First-principles data

Crystal	Space group	System	Theory	Remark	Result	measured
monoclinic Cu3In2ScO6	C2/m	-	GGA-PBEsol	-	volume per atom 13.2 Å3/atom	-
monoclinic ZrO2	P21/c	biaxial ε∥ = -0.5%, (010) plane	HSE06@PBE	-	calculated minimum direct band gap 5.586 eV	unstrained ZrO2 (monoclinic, P21/c): smallest direct gap 5.3 eV (electron energy loss spectroscopy)
trigonal Ge2Au2Te5	P-3m1	P-3m1 site ordering, fraction of unlike pairs = 0%	rVV10	-	volume per atom 27.4 Å3/atom	-
hexagonal Cr3Fe3Sn2	P-6m2	under uniaxial strain of -2% in the [0001] direction	PET-OMat-S (machine-learned potential)	-	ΔE vs. the undeformed cell 4.296 meV/atom; uniaxial stress (+ tensile, − compressive) -5.023 GPa	-
L12-ordered CoNi3	-	-	r²SCAN	-	average DOS within approximately ±0.2 eV of the Fermi level 1.445 states/eV per atom; mean Fermi speed 2.401 10⁵ m/s; spin polarisation near the Fermi level -82.82 %; largest on-site spin moment 1.982 μB; relative energy E_rel (reference: R-3m structure) 23.01 meV/atom	CoNi3 (alloy, Fm-3m): ordered moment 1.9 μB (for Co, neutron diffuse scattering)
orthorhombic CoAg3	Pmm2	under uniaxial strain of +1.5% in the [100] direction	GGA-PBEsol	-	unit-cell parameter a 2.770 Å; cell length b 4.569 Å; length of lattice vector c 4.833 Å; mass density 10.38 g/cm³; mean distance to the closest neighbouring atom 2.752 Å; shortest Co–X distance (X in the first shell) 2.770 Å	-
orthorhombic TaMo6	Fmmm	under uniaxial strain of +1% in the [010] direction	GGA-PBE	-	d_max from Mo to its first coordination shell 3.240 Å; mean transverse normal strain -0.297 %	-
trigonal ordered Ge0.75Sn0.25	P-3m1	biaxial ε∥ = -1.6%, (0001) plane	GGA-PBE	-	volume per atom 26.2 Å3/atom	-
monoclinic Mg2SnSiN4	C2	at a pressure of 8 GPa	HSE06@PBE	-	calculated E_gap 3.74 eV	-
cubic MgPtAgGa	F-43m	at a pressure of 2 GPa	GGA-PBEsol	-	volume per atom 15.6 Å3/atom	-
orthorhombic SnGeSeTe	Pmm2	biaxial ε∥ = +1.5%, (001) plane	r²SCAN	-	lowest zone-center optical phonon frequency (negative if imaginary) -40.07 cm^-1	-
GeSe	-	2D sheet, under an in-plane biaxial strain of -3%	r²SCAN	-	electron affinity (EA) 3.18 eV	-
GeSi2	Cm	+2% uniaxial strain along [100], other dimensions held	HSE06@PBE	doubtful: the step to a band edge, which was taken from another method's bands, may not hold here	calculated minimum direct band gap 0.984 eV	-
orthorhombic CuCr2Mn2O8	Cmce	-	r²SCAN	-	largest on-site spin moment 3.980 μB	-
cubic CsSnCl3	Pm-3m	-	PBEsol+D3(BJ)	-	calculated minimum direct band gap 0.382 eV	band gap 2.83 eV (cubic perovskite, powder, 300 K, UV-visible diffuse reflectance)
TaNO	C2/m	+1% biaxial strain in the (001) plane	GGA-PBEsol	-	unit-cell parameter a 13.15 Å; cell length b 3.889 Å; length of lattice vector c 6.656 Å; mass density 8.648 g/cm³; mean distance to the closest neighbouring atom 1.947 Å; shortest Ta–X distance (X in the first shell) 1.905 Å	TaNO (C2/m): a = 12.931, b = 3.874, c = 6.698 Å (powder X-ray diffraction, on the paper's own axes)
orthorhombic ZnGeN2	-	biaxial ε∥ = +1.5%, (001) plane	GGA-PBEsol	-	d_max from Ge to its first coordination shell 1.884 Å	-
cubic ordered Rb1.5Li0.5O	Pn-3m	-	GGA-PBEsol	-	calculated E_gap 1.07 eV	-
orthorhombic Al2InN3	Cmc21	biaxial ε∥ = -1.5%, (001) plane	MACE-MPA-0 (machine-learned potential)	without LO-TO splitting	highest phonon wavenumber at q = 0 (without LO–TO splitting) 720 cm^-1	-
defect chalcopyrite HgGa2Se4	I-4	biaxial ε∥ = -1%, (110) plane	WC	-	directionally averaged hole effective mass (harmonic mean) 0.245 m₀	-
gamma-Si3N4	Fd-3m	-	PW91	doubtful: it includes the strain energy of another functional's geometry	formation enthalpy -0.90 eV atom⁻¹	formation enthalpy -776 kJ/mol (powder, oxide melt drop solution calorimetry)
ScInN2	R-3m	-0.8% biaxial strain in the (0001) plane	PET-OMat-S+D3(BJ) (machine-learned potential)	-	volume per atom 11.8 Å3/atom	-
trigonal AgInAsCl	P3m1	biaxial ε∥ = -2%, (0001) plane	r²SCAN	-	volume per atom 27.4 Å3/atom	-
GeSiO4	P63	at 3 GPa	GGA-PBE	-	calculated E_gap 4.35 eV	-